First-principles data

Crystal, Space group, Case, Theory, Remark, Result, expt.
D03 Fe₃Ga, -, -, PBEsol, -, electronic DOS in a window of about ±0.2 eV centered on the Fermi energy 0.832 states/eV per atom; average vF 2.601 10⁵ m/s; spin polarization around the Fermi energy -38.85 %; maximum local spin moment 2.378 μ_B, "ordered moment 1.5 μB (for Fe, 298 K, site A)"
cubic Zn₄Se₃O, "P4̄3m, cubic", -, PBEsol, -, alloy formation enthalpy from the F4̄3m parent compounds ZnSe and ZnO 108.7 meV/atom, -
(0 1 0) orthorhombic TiSi surface, "Cmmm, orthorhombic", 4.1 Å film, LDA (VWN), doubtful: it includes the strain energy of another functional's geometry, surface energy γ 1.4 J m-2, -
hexagonal AlCu, "P6̄m2, hexagonal", "neutral Al vacancy (V_Al), 36-atom cell, Cu-rich", vdW-DF-C09, doubtful: it includes the strain energy of another functional's geometry, E_f 0.6 eV, -
orthorhombic ZnSiN2, Pna21, -, PBE, doubtful: it includes the strain energy of another functional's geometry, ΔHf -0.9 eV/atom, -
monoclinic RhSi, "P2₁/c, monoclinic", -, PET-MAD-S 1.6 (machine-learned potential), -, mean atomic volume 13 Å³ per atom, volume 13.04 Å³/atom (diffraction)
orthorhombic In₄P₂AsSb, "Pmm2, orthorhombic", -, r2SCAN+D3(BJ)-ATM, -, B0 60 GPa, -
4H-SiC, P63mc, "(10-10) surface, 8.0 Å film, hydrogen-capped", GLLB-SC, -, calculated band gap 4.4 eV, "bulk SiC (4H, P63mc): band gap 3.26 eV (300 K)"
monoclinic YTaBr₄Cl₄, "P2, monoclinic", -, LDA, -, ΔHf -1.7 eV/atom, -
(1 0 1) tetragonal MoNi surface, "P4/mmm, tetragonal", 8.6 Å film, vdW-DF-cx, -, electronic DOS in a window of about ±0.2 eV centered on the Fermi energy 1.001 states/eV per atom, -
CrSi2, I4/mmm, "(110) surface, 8.6 Å film", PBEsol, doubtful, mean nearest-neighbour (NN) spacing 2.409 Å; extent of the slab's atomic coordinates along the surface normal 6.538 Å; minimum nearest-neighbour distance 2.379 Å, -
hexagonal HfSe₂, "P6₃/mmc, hexagonal", "sheet, 2 layers", PBE+D3(BJ), -, VBM depth below vacuum 6.1 eV, -